When CaTiO3 (orthorhombic perovskite, Pnma) is measured, the smallest direct gap is 3.5 eV (Gamma-Gamma, approximate).
Task: estimate the HSE03 result for cubic calcium titanate [No. 221].
Answer: calculated E_g^dir 3.624 eV

In the lab, Ga4PAs3 (alloy, F-43m) shows a band gap of 1.72 eV (film, photoluminescence).
Task: estimate the PBE0 result for monoclinic Ga4PAs3 [No. 7] ((010) in-plane biaxial strain of +3%).
Answer: calculated band gap 1.8 eV

Task: estimate the DFT-HSE06 result for rhombohedral Ti3PtS8 (titanium platinum sulfide) [No. 166].
Answer: calculated E_g^dir 0.846 eV

Measurements on Mg3Bi2 (P-3m1) find a bulk modulus of 38.4 GPa (resonant ultrasound spectroscopy).
Q: What does DFT-r2SCAN give for alpha-magnesium bismuthide?
A: The bulk modulus B is 41 GPa.

Task: estimate the DFT-PBEsol result for a 2D slab of Mo3TaSeTe7.
Answer: average DOS within approximately ±0.2 eV of the Fermi level 0.324 states/eV per atom

Q: What does DFT-PBE give for tetragonal Hf3ZrO8 (hafnium zirconium oxide) [No. 111] (under uniaxial strain of -2% in the [001] direction)?
A: The E_strain is 4.052 meV atom⁻¹ and the stress along the uniaxial loading direction (positive for tension) is -5.816 GPa.

Task: estimate the r²SCAN+D3(BJ) result for orthorhombic antimony selenide ((100)-plane biaxial strain: +3%, cell clamped out of plane).
Answer: hole effective mass (harmonic mean over directions) 0.671 m_0, E_strain 11.66 meV atom⁻¹ and mean in-plane stress (negative in compression) 2.123 GPa

Q: What does MACE-MPA-0 (machine-learned potential) give for trigonal Hg2AsCl [No. 156]?
A: The average volume per atom is 32 Å^3/atom.